DFT results

We ran r2SCAN on Ge₃Nb₃V₂ in P6₃/mcm and found that its mean Bader basin volume (Nb) is 15.9 Å³, its mean Bader basin volume (V) is 10.8 Å³ and its mean Bader basin volume (Ge) is 18.1 Å³. We ran r2SCAN on GaSc₄SeTe₂ in P2/m and found that its mean interband ε2 from 800 to 2500 nm is 16. When Ni₃P₂Y in C2/m is calculated with r2SCAN, the plasma frequency is 3.20 eV, the rms Fermi velocity is 2.77 ×10⁵ m/s, the resistivity times mean free path is 15.0 ×10⁻¹⁶ Ω m², the lowest plasma frequency is 2.74 eV, the highest plasma frequency is 3.58 eV and the resistivity times mean free path along best axis is 13.1 ×10⁻¹⁶ Ω m². We ran r2SCAN+rVV10 shifted to the HSE06 gap on Ru2Re(NH3)10Cl10 in C2/m and found that its refractive index at 589 nm (along b) is 1.79, its refractive index at 589 nm (at 20° from c) is 1.80 and its refractive index at 589 nm (at 30° from a) is 1.86. We ran r2SCAN on Au₂Cu₂Mg₂ScZr in P4̄m2 and found that its absorption of a small sphere in water (400 to 700 nm) is 25 μm²/μm³ and its absorption of a small sphere in water (700 to 1350 nm) is 6.8 μm²/μm³. We ran r2SCAN on O₆SeSm₂ in P2₁/c and found that its electron density of states mass is 1.1 m_e, its effective density of conduction states at 300 K is 2.7e+19 per cm³, its distance to the next conduction band is 0.35 eV, its hole mass is 5.1 m_e, its hole density of states mass is 14 m_e and its effective density of valence states at 300 K is 1.3e+21 per cm³. We ran r2SCAN+rVV10 on HfInTe₂ in R3m and found that its permittivity at 633 nm (ε1) is 1.9 and its permittivity at 633 nm (ε2) is 9.7. We ran r2SCAN+rVV10 on Cl₄Ti in P2₁/c and found that its elastic constant (C44) is 5.6 GPa, its elastic constant (C55) is 5.5 GPa, its elastic constant (C66) is 5.6 GPa, its elastic constant (C15) is 0.3 GPa, its elastic constant (C25) is -0.6 GPa and its elastic constant (C35) is 0.1 GPa. We ran r2SCAN on GdInPdPt in P6₃mc and found that its interband ε2 (0.5 eV) is 93, its interband ε2 (0.75 eV) is 48, its interband ε2 (1 eV) is 26, its interband ε2 (1.25 eV) is 19, its interband ε2 (1.5 eV) is 12 and its interband ε2 (2 eV) is 8.8. We ran r2SCAN+rVV10 on C₈H₇NO₃ in Pc and found that its volume is 9 Å³/atom. In experiments on it, the volume is 9.68 Å³/atom (293 K, diffraction). We ran r2SCAN on VCrPt3 in C2/c and found that its volume is 15 Å³/atom. We ran r2SCAN on Cu₂LiP₂Tb in P3̄m1 and found that its bulk modulus is 94 GPa. When RuSc₃Si₃ in C2/m is calculated with r2SCAN, the plasma frequency is 2.39 eV, the rms Fermi velocity is 3.04 ×10⁵ m/s, the resistivity times mean free path is 27.6 ×10⁻¹⁶ Ω m², the lowest plasma frequency is 2.16 eV, the highest plasma frequency is 2.70 eV and the resistivity times mean free path along best axis is 22.1 ×10⁻¹⁶ Ω m². We ran r2SCAN on LaCoSi3 in Cmmm and found that its net moment is 0.0 μB/atom. When Mg3Al4Ge2 in P-62m is calculated with r2SCAN, the nearest neighbours (Al–Ge) is 2.59 Å, the nearest neighbours (Al–Al) is 2.69 Å and the nearest neighbours (Mg–Al) is 2.84 Å. When Ir₂Tm in Fd3̄m is calculated with r2SCAN, the bulk modulus is 224 GPa. When FeMn₂Sn in Imm2 is calculated with r2SCAN, the net moment is 0.0 μB/atom. Experimentally, FeMn2Sn (alloy, P63/mmc) has a saturation moment per atom of 1.045 μB (5 K, neutron powder diffraction). We ran r2SCAN on Pd₅PtY₂ in Pbam and found that its resistivity times mean free path along worst axis is 17.0 ×10⁻¹⁶ Ω m². When K3Pm2SmTe6 in C2/m is calculated with r2SCAN+rVV10, the electron density of states mass is 1.3 m_e, the effective density of conduction states at 300 K is 3.7e+19 per cm³, the distance to the next conduction band is 0.26 eV, the hole mass is 0.53 m_e, the hole density of states mass is 1.0 m_e and the effective density of valence states at 300 K is 2.6e+19 per cm³. We ran r2SCAN on Ge₆NbZr₂ in C222 and found that its elastic constant (C44) is 84.8 GPa, its elastic constant (C55) is 91.3 GPa and its elastic constant (C66) is 106 GPa. When Ca3Mn2V3O12 in Ia-3d is calculated with r2SCAN+U, the density is 3.89 g/cm³. We ran r2SCAN+rVV10 on Bi₈Ca₄Pt₃ in P4̄m2 and found that its resistivity times mean free path along worst axis is 79.2 ×10⁻¹⁶ Ω m². We ran r2SCAN on Ag₂RuY₂ in I4/mmm and found that its reflectance (450 nm) is 42 %, its reflectance (550 nm) is 48 %, its reflectance (633 nm) is 57 % and its reflectance (650 nm) is 56 %. When Br₆CsGeTb in P312 is calculated with r2SCAN+rVV10, the nearest neighbours (Ge–Br) is 2.80 Å, the nearest neighbours (Tb–Br) is 2.80 Å and the nearest neighbours (Cs–Br) is 3.56 Å. When BrGdH₂O₂ in P2₁/m is calculated with r2SCAN+rVV10 shifted to the HSE06 gap, the onset of direct absorption at 1 per μm is 5.44 eV, the computed onset above band gap is 0.14 eV, the onset of direct absorption at 10 per μm is 6.52 eV, the direct absorption at 589 nm is 0.00 per μm and the efficiency of an ideal solar cell 0.5 μm thick by direct absorption is 0.0 %. When InGaAlSb3 in Imm2 is calculated with r2SCAN+rVV10, the nearest neighbours (Ga–Sb) is 2.66 Å, the nearest neighbours (Al–Sb) is 2.67 Å and the nearest neighbours (In–Sb) is 2.79 Å. We ran r2SCAN+rVV10 on C₁₁H₁₁N₅O₄ in P1̄ and found that its mean electron mass is 10.00 m_e. We ran r2SCAN on La₃Sn₄Zn₄ in Immm and found that its plasma frequency is 2.92 eV, its rms Fermi velocity is 4.87 ×10⁵ m/s, its resistivity times mean free path is 29.4 ×10⁻¹⁶ Ω m², its lowest plasma frequency is 2.66 eV, its highest plasma frequency is 3.08 eV and its resistivity times mean free path along best axis is 26.3 ×10⁻¹⁶ Ω m². We ran r2SCAN+rVV10 on Cl₆In₂ScTl in R3̄ and found that its nearest neighbours (Sc–Cl) is 2.48 Å, its nearest neighbours (In–Cl) is 3.05 Å and its nearest neighbours (Tl–Cl) is 3.14 Å. We ran r2SCAN on CdCe₂Cu₂ in C2/m and found that its nearest neighbours (Cu–Cu) is 2.54 Å, its nearest neighbours (Cu–Cd) is 2.94 Å and its nearest neighbours (Ce–Cu) is 3.00 Å. We ran r2SCAN on MgPd₆W in P4/mmm and found that its resistivity times mean free path along worst axis is 66.3 ×10⁻¹⁶ Ω m². When Bi₂LiNa₃O₆ in C2/m is calculated with r2SCAN shifted to the HSE06 gap, the refractive index at 589 nm (along a) is 1.31, the refractive index at 589 nm (along b) is 1.89 and the refractive index at 589 nm (perpendicular to the ab plane) is 1.98.